Compound & Symmetry & System & Functional & Mean atomic volume [Å^3/atom] & experiment \\
\hline
SrPdAuGe$_{2}$ & F222 & - & LDA & 20 & - \\
Hf$_{2}$ZrC$_{3}$ & I4/mmm & - & PET-OMAD-S (machine-learned potential) & 12 & - \\
Sc$_{2}$ZnAl$_{3}$ & P6$_{3}$/mmc & - & r2SCAN+D3(BJ)-ATM+SOC & 17 & - \\
MoP & P$\bar{6}$m2 & +2% biaxial strain in the (11-20) plane & OFR2 & 15 & unstrained MoP (P-6m2): volume 14.35 Å³/atom (diffraction) \\